First-principles data

spinel ZnGa2O4 (Fd-3m), at 1.5 GPa
functional: PET-MAD-S 1.6 (machine-learned potential)
mean lattice thermal conductivity at 300 K: 22.48 W/(m K)
mean lattice thermal conductivity at 300 K with a single isotope of each element: 22.90 W/(m K)
measured: ZnGa2O4 (Fd-3m) at ambient pressure: thermal conductivity 22.9 W/(m K) (single crystal, 295 K, 2-omega method)

Cd2HgS2Te (P3m1)
functional: r2SCAN meta-GGA
remark: doubtful: two programs disagree under PBEsol
mean lattice thermal conductivity at 300 K: 1.379 W/(m K)
lattice thermal conductivity across the c axis at 300 K: 1.595 W/(m K)
lattice thermal conductivity along the c axis at 300 K: 0.946 W/(m K)
mean lattice thermal conductivity at 300 K with a single isotope of each element: 1.389 W/(m K)

ordered Ga0.2Al0.8Sb (I-4m2)
functional: GGA-PBEsol
remark: doubtful
mean lattice thermal conductivity at 300 K: 28.75 W/(m K)
lattice thermal conductivity across the c axis at 300 K: 32.38 W/(m K)
mean lattice thermal conductivity at 300 K with a single isotope of each element: 29.20 W/(m K)
long-wavelength refractive index (mean over directions): 3.597

ScAl2N3 (I-4m2), -1.5% uniaxial strain along [100]
functional: PET-OMat-S (machine-learned potential)
mean lattice thermal conductivity at 300 K: 94.10 W/(m K)
lattice thermal conductivity across the c axis at 300 K: 115.4 W/(m K)
mean lattice thermal conductivity at 300 K with a single isotope of each element: 94.17 W/(m K)

hafnon (hafnium(IV) silicate)
functional: PET-MAD-S 1.6 (machine-learned potential)
mean lattice thermal conductivity at 300 K: 20.12 W/(m K)
lattice thermal conductivity across the c axis at 300 K: 18.29 W/(m K)
lattice thermal conductivity along the c axis at 300 K: 23.78 W/(m K)
mean lattice thermal conductivity at 300 K with a single isotope of each element: 20.28 W/(m K)
measured: thermal conductivity 13.3 W/(m K) (polycrystal, 97.6% dense, 303 K, laser flash and hot disk)

CuYS2 (Pnma)
functional: PET-MAD-S 1.6 (machine-learned potential)
mean lattice thermal conductivity at 300 K: 2.171 W/(m K)
mean lattice thermal conductivity at 300 K with a single isotope of each element: 2.176 W/(m K)

cadmium carbodiimide (R-3m)
functional: PET-OMat-S (machine-learned potential)
mean lattice thermal conductivity at 300 K: 4.178 W/(m K)
lattice thermal conductivity across the c axis at 300 K: 3.674 W/(m K)
lattice thermal conductivity along the c axis at 300 K: 5.186 W/(m K)
mean lattice thermal conductivity at 300 K with a single isotope of each element: 4.200 W/(m K)

chalcopyrite cadmium tin diphosphide (I-42d)
functional: PET-OMAD-S (machine-learned potential)
mean lattice thermal conductivity at 300 K: 17.59 W/(m K)
lattice thermal conductivity across the c axis at 300 K: 17.66 W/(m K)
lattice thermal conductivity along the c axis at 300 K: 17.47 W/(m K)
mean lattice thermal conductivity at 300 K with a single isotope of each element: 18.52 W/(m K)
measured: thermal conductivity 14 W/(m K) (chalcopyrite, 300 K)

barium metatitanate (P21/m)
functional: r2SCAN meta-GGA
remark: doubtful
mean lattice thermal conductivity at 300 K: 1.988 W/(m K)
mean lattice thermal conductivity at 300 K with a single isotope of each element: 1.992 W/(m K)
measured: BaTiO3 (P4mm): thermal conductivity 6.2 W/(m K) (300 K)

CaIrO3-type magnesium metasilicate
functional: PET-OMat-S+D3(BJ) (machine-learned potential)
mean lattice thermal conductivity at 300 K: 17.95 W/(m K)
mean lattice thermal conductivity at 300 K with a single isotope of each element: 18.25 W/(m K)
measured: MgSiO3 (enstatite, Pbca): thermal conductivity 4.47 W/(m K) (293 K)

SrMg2N2 (P-3m1)
functional: PET-OMAD-S+D3(BJ) (machine-learned potential)
mean lattice thermal conductivity at 300 K: 12.80 W/(m K)
lattice thermal conductivity across the c axis at 300 K: 14.51 W/(m K)
lattice thermal conductivity along the c axis at 300 K: 9.393 W/(m K)
mean lattice thermal conductivity at 300 K with a single isotope of each element: 13.05 W/(m K)

m-zirconium(IV) oxide
functional: PET-OMAD-S (machine-learned potential)
mean lattice thermal conductivity at 300 K: 9.057 W/(m K)
mean lattice thermal conductivity at 300 K with a single isotope of each element: 9.146 W/(m K)
measured: thermal conductivity 7.1 W/(m K) (monoclinic, ceramic, 298 K, undoped)

Li3Sr3P2Sb (P-62m)
functional: r2SCAN meta-GGA
mean lattice thermal conductivity at 300 K: 2.324 W/(m K)
lattice thermal conductivity across the c axis at 300 K: 1.878 W/(m K)
lattice thermal conductivity along the c axis at 300 K: 3.216 W/(m K)
mean lattice thermal conductivity at 300 K with a single isotope of each element: 2.333 W/(m K)

2H delafossite silver aluminium oxide
functional: PET-OMAD-S+D3(BJ) (machine-learned potential)
mean lattice thermal conductivity at 300 K: 47.43 W/(m K)
lattice thermal conductivity across the c axis at 300 K: 52.51 W/(m K)
lattice thermal conductivity along the c axis at 300 K: 37.26 W/(m K)
mean lattice thermal conductivity at 300 K with a single isotope of each element: 48.02 W/(m K)

antifluorite rubidium(I) oxide
functional: PET-MAD-S 1.6+D3(BJ) (machine-learned potential)
mean lattice thermal conductivity at 300 K: 2.943 W/(m K)
mean lattice thermal conductivity at 300 K with a single isotope of each element: 2.949 W/(m K)

MgZnO2 (P-3m1), at 20 GPa
functional: r2SCAN meta-GGA
mean lattice thermal conductivity at 300 K: 15.17 W/(m K)
lattice thermal conductivity across the c axis at 300 K: 17.15 W/(m K)
lattice thermal conductivity along the c axis at 300 K: 11.20 W/(m K)
mean lattice thermal conductivity at 300 K with a single isotope of each element: 15.85 W/(m K)